crystal & space group & case & theory & remark & result & measured \\
\hline
GdFe$_{2}$Sb$_{2}$ & #139 & - & DFT-PBE & - & V/N 21.1 Å³/atom & - \\
Li2SrNb2O7 & I4/mmm & +1.5% uniaxial strain along [001] & DFT-r2SCAN & - & calculated E$_{gap}$ 1.97 eV & - \\
LuCu$_{6}$Al$_{6}$ & #71 & (001) in-plane biaxial strain of -1.6% & DFT-PBE & - & calculated E$_{gap}$ 0.00 eV & - \\
Ga$_{3}$AlO$_{6}$ & #146 & constrained to the In$_{3}$AlO$_{6}$ lattice & DFT-PBE & - & effective mass of electrons 0.20 m₀ & - \\
MoReS4 & - & sheet, +1% uniaxial strain along a shortest lattice vector, other dimensions held & DFT (LDA) & - & density of states within about 0.2 eV of the Fermi energy 0.530 states/eV per atom & - \\
Ta2Nb4C3 & P-3m1 & - & PET-OMat-S (machine-learned potential) & - & E$_{form}$ -0.55 eV/atom & - \\
Sr$_{2}$NdMn$_{3}$O$_{9}$ & #15 & - & PBE+U & 4f levels left out & calculated gap between occupied and unoccupied bands at the sampled k-points (may overestimate the band gap, reported as 0 below 0.1 eV) 0.00 eV & - \\
W2MoS6 & - & sheet, +4.8% uniaxial strain along a shortest lattice vector, other dimensions held & GFN1-xTB (tight binding) & - & hole effective mass m$_{h}$* harmonically averaged over directions 0.926 m₀; strain energy per atom 20.38 meV per atom; in-plane uniaxial stress (+ tensile, − compressive) 4.254 N/m & - \\
scrutinyite-type stannic oxide & - & (010) in-plane biaxial strain of +2%, no out-of-plane cell relaxation & PET-MAD-S 1.6 (machine-learned potential) & - & strain energy per atom 12.78 meV per atom; mean in-plane stress σ$_{∥}$ (positive = tensile) 8.314 GPa & - \\
GeSi$_{5}$ & #119 & at 2 GPa & DFT-PBEsol & - & a-axis length 3.842 angstrom; unit-cell edge length c 16.27 angstrom; ρ 2.946 g/cm³; average distance from each atom to its closest neighbor 2.346 angstrom; distance from germanium to the closest atom in its first coordination shell 2.371 angstrom; maximum first-shell Ge–neighbour separation r$_{max}$ 2.371 angstrom & - \\
CuAlI$_{3}$Br & #8 & - & DFT (LDA) & - & V/N 28.5 Å³/atom & - \\
B1 indium(III) nitride & - & - & DFT-PBEsol & without LO-TO splitting & highest-frequency Γ mode without LO–TO splitting 274 1/cm & InN (F-43m): highest zone-centre phonon 457 cm⁻¹ (film, Raman scattering) \\
Nb$_{3}$Mo$_{2}$CN$_{4}$ & #38 & (001) in-plane biaxial strain of +1.5% & SevenNet-0 (machine-learned potential) & - & V/N 11.0 Å³/atom & - \\
LiPN2 & I-42d & -0.5% biaxial strain in the (001) plane & DFT-PBE & - & effective mass of electrons 0.45 m₀ & - \\
MnPd2Sb & P4/mmm & spins ferromagnetic & DFT-PBE & - & E$_{form}$ -0.25 eV/atom & - \\
AuAlCl$_{4}$ & #12 & - & PET-OMAD-S+D3(BJ) (machine-learned potential) & - & E$_{form}$ -0.96 eV/atom & - \\
C14 Laves phase NbFe$_{2}$ & - & (0001) in-plane biaxial strain of -4.5%, no out-of-plane cell relaxation & DFT-PBE & doubtful & density of states within about 0.4 eV of the Fermi energy 1.184 states/eV per atom; electron spin polarization in an energy window around E$_{F}$ 4.98 %; largest local magnetic moment (spin contribution) 0.577 μB & - \\
rubidium hexafluoroantimonate & #148 & - & DFT-PBEsol & - & V/N 16.5 Å³/atom & - \\
cuprite (dicopper oxide) & - & - & PET-OMAD-S (machine-learned potential) & - & bulk elastic modulus 124 GPa & bulk modulus 111.96 GPa (298 K, adiabatic) \\
PbCaSn$_{2}$O$_{6}$ & #123 & - & PET-MAD-S 1.6 (machine-learned potential) & - & V/N 13.2 Å³/atom & - \\
MoTe$_{4}$Br & - & 2D form, +2% in-plane uniaxial strain perpendicular to the shortest lattice vector & DFT-r2SCAN & - & CBM depth below vacuum 3.98 eV & - \\
Mg4S2SeTe & P3m1 & - & MACE-MPA-0 (machine-learned potential) & - & bulk elastic modulus 47 GPa & - \\
ScInGa$_{2}$O$_{6}$ & #146 & R3-ordered, unlike-pair fraction 100% & PET-OMat-S+D3(BJ) (machine-learned potential) & - & V/N 11.0 Å³/atom & - \\
LaRu4P12 & Im-3 & -1.5% biaxial strain in the (001) plane & DFT-r2SCAN & - & calculated E$_{gap}$ 0.00 eV & unstrained LaRu4P12 (filled skutterudite, Im-3): band gap 0 eV (a metal, no gap) \\